Calculated properties

r2SCAN meta-GGA gives Au2 In3 P5 (C2/m, No. 12) an average volume per atom of 19 A^3/atom. OFR2 gives a neutral Te-on-Hf antisite defect (11-fold site) in Hf6 Pt1 Te2 (P31m, No. 157) (calculated in a cell of 27 atoms) a mean density of states in a window of roughly ±0.4 eV centred on E_F of 0.633 states/eV per atom. r2SCAN meta-GGA gives a neutral Ti-on-Pd antisite defect in Co1 Pd2 Ti3 (P4/mmm, No. 123) (24-atom supercell, referenced to the pure elements) (remark: doubtful: it relaxed to a cell whose proportions differ from the given one's by over 8%) a formation energy of 1.4 eV. r2SCAN meta-GGA predicts that W substituting for Mg in karrooite (MgTi2O5) (Cmcm, No. 63) (1 out of 6) (remark: doubtful) has a substitutional energy of 5.0 eV. r2SCAN meta-GGA predicts that Be substituting for S (site 1 of 3) in C3 Cu2 S3 (P-1, No. 2) (1 out of 12) has a mean density of states in a window of roughly ±0.4 eV centred on E_F of 0.166 states/eV per atom. vdW-DF2 predicts that Be1 Ge2 N4 Zn1 (Ama2, No. 40) (remark: doubtful: it includes the strain energy of another functional's geometry) has a formation energy of -0.2 eV atom⁻¹. r2SCAN meta-GGA gives Co1 Ir1 Si1 Ti1 (F-43m, No. 216) (remark: not the ground state) an a-axis length of 5.933 angstrom, a density of 10.40 g/cm^3, an average nearest-neighbor distance ⟨d_NN⟩ of 2.569 angstrom and a shortest interatomic contact of 2.569 angstrom. HSE06 hybrid DFT gives In substituting for Zr in C4 Mo2 Si1 Zr1 (P3m1, No. 156) (1 out of 4) a mean density of states in a window of roughly ±0.4 eV centred on E_F of 0.278 states/eV per atom. HSE06 hybrid DFT predicts that the (100) surface of CdSn2Te3 (I4/mmm) (4.4 Å film) has a calculated lowest direct bandgap of 1.402 eV. r²SCAN+rVV10 predicts that Al1 Mn2 O6 (P-31m, No. 162) has an average volume per atom of 9 A^3/atom. HSE06 hybrid DFT gives ZrGe (Pnma) a calculated band gap of 0.0 eV. When it is measured, the band gap is 0 eV (metallic, no gap). r2SCAN meta-GGA gives a neutral Nb-site vacancy in N2 Nb1 Y1 (Pnma, No. 62) (calculated in a cell of 32 atoms) a mean radial displacement of the defect's first coordination shell (positive outward) of 0.133 angstrom and a maximum host-atom displacement of 0.231 angstrom. BLYP gives the (110) surface of LaZnAl (C2/m) (11.8 Å film) a calculated band gap of 0.0 eV. DFT (PBEsol) predicts that Cd substituting for Zn (site 1 of 5) in Hg1 S4 Se2 Zn5 (P1, No. 1) (1 out of 10) has an a-axis length of 3.915 angstrom, a b of 6.477 angstrom, a unit cell dimension c of 10.43 angstrom, an average nearest-neighbor distance at the 4-coordinate dopant site of 2.520 angstrom and a volumetric strain based on volume per atom of 2.195 %. r2SCAN meta-GGA predicts that L12 NbRu3 has an a-axis length of 3.872 angstrom, a density of 11.34 g/cm^3, an average nearest-neighbor distance ⟨d_NN⟩ of 2.738 angstrom and a shortest interatomic contact of 2.738 angstrom. HSEsol gives a (110) slab of Ni3 Pt2 (I4/mmm, No. 139) (5.7 Å slab) (remark: doubtful: it includes the strain energy of another functional's geometry) a specific surface energy of 2.1 J/m^2. DFT-LDA predicts that Al3 Ge2 Nb1 O14 Sr3 (P321, No. 150) has a formation energy of -3.1 eV atom⁻¹. Stillinger-Weber (force field) gives Cd5 Se3 Te3 Zn1 (Pm, No. 6) a bulk modulus K of 50 GPa. DFT-LDA gives Cr substituting for Ge in chalcopyrite CdGeAs2 (I-42d, No. 122) (Cr doping level: 25%) a M_tot per cell of 2 Bohr magnetons and a largest on-site spin moment of 2.099 Bohr magnetons. HSE06 hybrid DFT predicts that the (110) surface of RhCoZnSn (F-43m) (4.3 Å film) (remark: doubtful) has a vacuum work function of 4.4 eV. r2SCAN meta-GGA predicts that Au substituting for Al in γ′-Ni3Al (1 out of 8) has a substitutional energy of 2.7 eV. HSE06 hybrid DFT predicts that In1 K3 P2 (Ibam, No. 72) has an a-axis length of 7.715 angstrom, a b of 14.51 angstrom and a unit cell dimension c of 6.813 angstrom. In the lab, it shows a = 7.658, b = 14.489 Å (diffraction, on the paper's own axes). BEEF-vdW gives a neutral Cu-site vacancy (10-fold site) in Ca1 Cu1 O2 (Cmmm, No. 65) (32-atom supercell, referenced to the pure elements) (remark: doubtful: it includes the strain energy of another functional's geometry) a formation energy of 0.3 eV. r2SCAN meta-GGA gives a (100) slab of Au1 Ta1 W1 (P4/nmm, No. 129) (6.6 Å slab) a mean density of states in a window of roughly ±0.2 eV centred on E_F of 0.691 states/eV per atom. HSE06 hybrid DFT predicts that a neutral Zr-on-Ta antisite defect in Nb2 Ta1 Zr1 (P4/mmm, No. 123) (calculated in a cell of 32 atoms) has a mean density of states in a window of roughly ±0.4 eV centred on E_F of 1.190 states/eV per atom. rigid-ion Morse (force field) predicts that ordered Mg0.5Zn0.5O (Pmmn, No. 59) has an average volume per atom of 9 A^3/atom. PET-OMat-S (machine-learned potential) predicts that CoNi2Cu (P4/mmm) (remark: without LO-TO splitting) has a highest Γ-point phonon frequency of 284 cm-1. MS-PBEl predicts that Pd substituting for Co (11-fold site) in Co3 Ge2 Zn2 (R-3m, No. 166) (1 out of 12) has a mean density of states in a window of roughly ±0.4 eV centred on E_F of 0.575 states/eV per atom. r²SCAN+D3(BJ) gives a two-dimensional crystal of Bi1 Sb1 Te3 (P2_1/m, No. 11) (1 ML) a valence band maximum below the vacuum level of 5.3 eV. r2SCAN meta-GGA gives Lu substituting for Ca in CaSnO3 (R-3) (1 in 8) a substitutional energy of 0.3 eV. PET-MAD-S 1.6 (machine-learned potential) gives ScRhAs (Pnma) a bulk modulus K of 125 GPa. DFT (PBEsol) predicts that Ag1 In1 Pt1 Sc1 (F-43m, No. 216) has a bulk modulus K of 131 GPa.